Formula & Space group & System & Theory & Remark & Result & observed \\
\hline
Al2SiO4(OH)2 & Pnma & - & MS2 & - & volume 8.1 Å³/atom & - \\
forsterite (Mg2SiO4) & Pnma & - & AM05 & - & B_0 120 GPa & bulk modulus = 129 GPa (olivine, single crystal, Brillouin scattering) \\
magnesium oxide (MgO) & - & - & hybrid DFT (HSE06) & - & computed E_g (direct) 6.54 eV & band gap = 7.7 eV (rock salt) \\
CoSc2 & I4/mcm, tetragonal & - & revPBE & - & spin moment of scandium 0.00 Bohr magnetons; spin moment of cobalt 0.00 Bohr magnetons & - \\
M-type hexaferrite SrFe12O19 & - & - & r²SCAN+rVV10 & the highest of several in any direction; with HSE06's ε∞ & zone-centre longitudinal optic mode frequency 740 cm^-1 & - \\
NaScSe2O6 & Pnma, orthorhombic & - & r²SCAN+D3 & - & enthalpy of formation -1.89 eV/atom & - \\
cubic zinc sulfide & - & - & vdW-DF2 & - & isotropic shear modulus 30.1 GPa; isotropic modulus of elasticity E 77.2 GPa; isotropic Poisson ratio ν 0.281; elastic tensor component C11 83.8 GPa; elastic tensor component C12 46.3 GPa; elastic tensor component C13 46.3 GPa & shear modulus = 33 GPa (cubic, polycrystal, 293 K), Young's modulus = 75 GPa (zincblende), Poisson's ratio = 0.32 (polycrystal, 293 K, multispectral grade), C11 = 104.6 GPa (zincblende, 300 K), C12 = 65 GPa (cubic, single crystal) \\
Hg3Bi2S2Cl8 & C2/m, monoclinic & - & AM05 & - & unit-cell parameter a 13.041 Å; lattice parameter b 7.501 Å; unit-cell parameter c 9.460 Å; crystallographic angle β 117.33 deg & a = 12.938, b = 7.383, c = 9.261 Å (on the paper's own axes) \\
CuTm2BaO5 & Pnma, orthorhombic & - & B3LYP & - & unit-cell parameter a 12.120 Å; lattice parameter b 5.646 Å; unit-cell parameter c 7.170 Å & a = 12.101, b = 5.628, c = 7.079 Å (diffraction, on the paper's own axes) \\
orthorhombic palladium diselenide & Pbca, orthorhombic & - & r²SCANh & - & computed band gap 1.04 eV & band gap = 0.4 eV (powder, resistivity) \\
full-Heusler MnRh2Ge & - & - & OFR2 & - & spin moment of rhodium 0.00 Bohr magnetons; spin moment of manganese 3.58 Bohr magnetons & - \\
lithium trihydrogen selenite (Li(H2SeO3)(HSeO3)) & Pc, monoclinic & - & revPBE & it relaxed far from the starting structure & enthalpy of formation -0.94 eV/atom & formation enthalpy = -1371.7 kJ/mol (single crystal, 298.15 K, solution calorimetry) \\
sodium indate (NaInO2) & R-3m, rhombohedral & - & BEEF-vdW & - & volume 13.0 Å³/atom & - \\
Ba2ZnSi2O7 & C2/c & - & r²SCAN+D4 & - & ε(0) 8.8 & static permittivity = 7 (polycrystal, microwave measurement) \\
CsTa3O12Se2 & P-3m1, trigonal & - & rVV10 & - & unit-cell parameter a 5.626 Å; unit-cell parameter c 10.431 Å & a = 5.515, c = 10.571 Å (293 K, diffraction) \\
PdCs2Se8 & I41/acd, tetragonal & at the r2SCAN+rVV10 geometry & G₀W₀@r²SCAN, plus r²SCAN's shift by spin-orbit coupling & - & computed E_g (direct) 2.20 eV & - \\
fluorite-type yttrium dihydride & - & - & vdW-DF-cx & - & unit-cell parameter a 5.160 Å & a = 5.201 Å (295 K, X-ray diffraction) \\
delta′-Al3Li & Pm-3m, cubic & - & DFT (r2SCAN) & - & enthalpy of formation -0.09 eV/atom & - \\
Ba6SbB3S12 & P21/c & on the r2SCAN+rVV10 structure & G₀W₀@r²SCAN & - & computed band gap 3.96 eV & - \\
In2La2BaSe7 & Pbam, orthorhombic & - & PBE0 & - & enthalpy of formation -1.68 eV/atom & - \\
double perovskite NbInCa2O6 & - & - & DFT (LDA) & - & enthalpy of formation -2.98 eV/atom & - \\
pyrite-type MnTe2 & Pa-3 & - & AM05 & - & volume 21.4 Å³/atom & volume = 27.89 Å³/atom (diffraction) \\
ZrGeTe4 & Cmc21 & on the r2SCAN+rVV10 structure & QSGW with the vertex & - & computed band gap 0.79 eV & optical gap = 0.5 eV (roughly, an indirect gap, at room temperature, from a Tauc plot, on bulk flakes) \\
skutterudite rhodium triantimonide & - & - & rVV10 & - & isotropic shear modulus 48.1 GPa; isotropic modulus of elasticity E 121 GPa; isotropic Poisson ratio ν 0.254; elastic tensor component C11 160 GPa; elastic tensor component C12 43.1 GPa; elastic tensor component C13 43.1 GPa & - \\
dicopper tin trisulfide (Cu2SnS3) & Cc, monoclinic & - & DFT-PBE & without LO-TO splitting & maximum zone-center phonon frequency (no LO-TO splitting) 330 cm^-1 & - \\
Mn7SiO12 & I41/acd, tetragonal & - & r²SCAN+U & - & elastic tensor component C33 309 GPa; elastic tensor component C44 71.7 GPa; elastic tensor component C66 42.0 GPa & - \\
zinc selenide (ZnSe) & - & - & revTPSS & without LO-TO splitting & maximum zone-center phonon frequency (no LO-TO splitting) 199 cm^-1 & highest zone-centre phonon = 205 cm⁻¹ (zinc blende, powder, 300 K, Raman scattering) \\
InTiNi2 & Fm-3m, cubic & - & PBE+D3 & - & net magnetic moment μ 0.00 μB/atom & - \\
sodium peroxide (Na2O2) & P-62m, hexagonal & - & vdW-DF3-opt2 & - & enthalpy of formation -1.22 eV/atom & formation enthalpy = -510.9 kJ/mol (298 K) \\
Cd4P2I3 & Pbca, orthorhombic & at the r2SCAN+rVV10 geometry & r²SCANh & - & computed band gap 2.52 eV & - \\
K2CrO4 & Pnma & - & DFT (r2SCAN) & - & maximum Gamma-point phonon wavenumber with the LO-TO correction 994 cm^-1 & - \\
cubic strontium chloride & - & - & revPBE+D3 & - & isotropic shear modulus 13.7 GPa; isotropic modulus of elasticity E 36.4 GPa; isotropic Poisson ratio ν 0.324; elastic tensor component C11 68.6 GPa; elastic tensor component C12 17.4 GPa; elastic tensor component C13 17.4 GPa & shear modulus = 16.1 GPa (fluorite), Poisson's ratio = 0.313 (fluorite, single crystal, 300 K, isotropic Hill average from single-crystal elastic constants, ultrasonic pulse), C11 = 68 GPa (fluorite, single crystal, 300 K, ultrasonic), C12 = 16.4 GPa (195 K, ultrasonic pulse echo) \\